First-principles data

Compound	Symmetry	experimental value	Method	Remark	Net moment [μB per atom]
EuAg2SnSe4	I222	-	r2SCAN+rVV10	the magnetic order is undecided	0.00
Ti5Mo5Ge2B4	I4	-	DFT-r2SCAN	-	0.00
CeFeNi4	Cmmm	CeFeNi4 (alloy, P6/mmm): saturation moment per atom = 0.55 μB (4 K, magnetometry up to 21 kOe)	DFT-r2SCAN	-	0.58
SrLa2Pt3Bi4	I-42d	-	DFT-r2SCAN	-	0.00
Ni2AlGe	Fm-3m	-	DFT-PBE	-	0.00
LaTi2Ga4	I4/mmm	-	DFT-r2SCAN	-	0.00
PaNi2B2	C2/c	-	DFT-r2SCAN	-	0.00
Fe4Co3Ni	R-3m	-	DFT-r2SCAN	-	2.31
CsNiO2	C2/c	-	DFT-r2SCAN	-	0.00
SrGa2P2	R-3m	-	DFT-r2SCAN	-	0.00
LiScTl	P63/mmc	-	DFT-r2SCAN	-	0.03
Cr2O2F3	C2/c	-	r2SCAN+U	the magnetic order is undecided	0.71
TaMnFe	Cmcm	-	DFT-r2SCAN	-	0.00
CuCrO4	Cmcm	-	DFT-PBE	-	0.00
Rb2ScBr3Cl2	Fmm2	-	DFT-PBE	-	0.00
Li3B2C6	P6/mmm	-	DFT-PBE	-	0.00